DFT results

formula; symmetry; system; observed; theory; remark; result
orthorhombic Ga3AlP3As; Pmm2; neutral Ga(As) center (next to 4 Al), 32-atom simulation cell; -; SOGGA; doubtful: the moment doesn't fit the electron count, so bands are partly filled on this k-mesh; "total spin moment per cell 1 μB; largest single-site spin moment (m_max) 0.176 μB"
cubic FeRh2In; Fm-3m; (110)-oriented surface, 8.7 Å thick; -; r2SCAN+rVV10; doubtful: it includes the strain energy of another functional's geometry; surface energy 1.94 J m⁻²
tetragonal Zr2Ir; I4/mcm; -; -; DFT (r2SCAN); -; electronic density of states near the Fermi level (within about 0.4 eV) 0.976 states/eV per atom
monoclinic HfTiS2Se2; Pm; nanosheet, 1L nanosheet; -; r2SCAN+D3(BJ); -; "average nearest-neighbour interatomic distance 2.496 angstrom; vertical height h between the lowest and highest atoms 3.131 angstrom; cell parameter a 3.591 angstrom; lattice parameter b 6.211 angstrom"
orthorhombic K2Li4SbAs; Pmm2; -; -; DFT (PBEsol); -; "polycrystalline longitudinal elastic wave velocity v_l 3.766 km s⁻¹; transverse sound velocity v_t of the polycrystalline aggregate 2.207 km s⁻¹; Debye temperature from elastic constants 249.2 K"
orthorhombic Sc3AlO6; Cmc21; S(O) center (site 2 of 4), x_S = 8.33%; -; hybrid DFT (HSE06); -; "cell parameter a 8.458 angstrom; lattice parameter b 10.83 angstrom; c-axis length 5.116 angstrom; mean distance between the dopant and the closest atom 2.168 angstrom; relative change in mean atomic volume 8.026 %"
TiPd2; I4/mmm; Sn substituting for Ti, 1 in 9; -; r2SCAN+SOC; -; substitutional energy 0.47 eV
tetragonal Sr2MnO3Cl; P4/nmm; -; volume 15.60 Å³/atom (diffraction); PET-OMat-S (machine-learned potential); -; mean atomic volume 16.4 Å³ per atom
orthorhombic LiSb3O4Cl2; Amm2; (110)-oriented surface, 3.7 Å thick; -; hybrid DFT (HSE06); -; conduction band minimum below the vacuum level 2.21 eV
tetragonal MnRu5Al4; P4/mmm; -; -; DFT (r2SCAN); doubtful: it includes the strain energy of another functional's geometry; ΔH_f -0.61 eV per atom
1T-hafnium diselenide; P-3m1; S(Se) center, 1 in every 18 substituted; undoped HfSe2 (P-3m1): band gap 1.0 eV (295 K, scanning tunnelling spectroscopy); B3PW91; -; "computed largest energy gap near the Fermi level 1.569 eV; computed energy gap between occupied and unoccupied states 1.569 eV"
rhombohedral BiSbSeTe2; R-3m; -; -; PBEsol+D3; doubtful: the gap is so narrow that the bands may be crossed or inverted; computed minimum direct energy gap 0.054 eV
MgRh2In; P4/mmm; neutral In vacancy, 32-atom cell; -; optB88-vdW; -; electronic density of states near the Fermi level (within about 0.4 eV) 0.546 states/eV per atom
orthorhombic InGa5P4As2; C222; S(As) center, 1 in every 4 substituted; -; DFT (PBEsol); -; substitutional energy 0.23 eV
IrPt3Sb8; R-3; (0001) surface, 7.5 Å film; -; DFT (PBEsol); -; electronic density of states near the Fermi level (within about 0.2 eV) 0.633 states/eV per atom
monoclinic CoPt3Ni2; C2/m; neutral Va(Ni) center (site 3 of 3), relative to the pure elements, supercell of 36 atoms; -; BEEF-vdW; doubtful: it includes the strain energy of another functional's geometry; energy of formation 0.96 eV
V2W; Fd-3m; Cr substituting for V, 1 in 16; -; r2SCAN+rVV10; -; electronic density of states near the Fermi level (within about 0.4 eV) 0.684 states/eV per atom
SrLa2S2F4; I4/mmm; Te substituting for S, 1 in 8; -; DFT (PBEsol); -; substitutional energy 1.94 eV
orthorhombic TaIrSi; Pnma; (110)-oriented surface, 9.7 Å thick; -; v2-sregTM; -; work function Φ 4.53 eV
rhombohedral SmTlTe2; R-3m; (11-20)-oriented surface, 4.5 Å thick; -; DFT (PBEsol); -; net spin moment 1.29 μB/atom
monoclinic V6Mo; C2/m; (100)-oriented surface, 4.4 Å thick; -; DFT-LDA; -; electronic density of states near the Fermi level (within about 0.2 eV) 1.239 states/eV per atom
rhombohedral Cd3Hg2STe4; R3m; -; -; SG4; -; computed energy gap between occupied and unoccupied states 0.000 eV
triclinic WMo9Ge4Si2; P1; neutral Va(Mo) center (site 5 of 8), relative to the pure elements, supercell of 32 atoms; -; hybrid DFT (HSE06); doubtful: it includes the strain energy of another functional's geometry; energy of formation 1.55 eV
Ru2Ir3Co2; C2/m; (001) surface, 15.6 Å film; -; hybrid DFT (HSE06); -; computed band gap 0.00 eV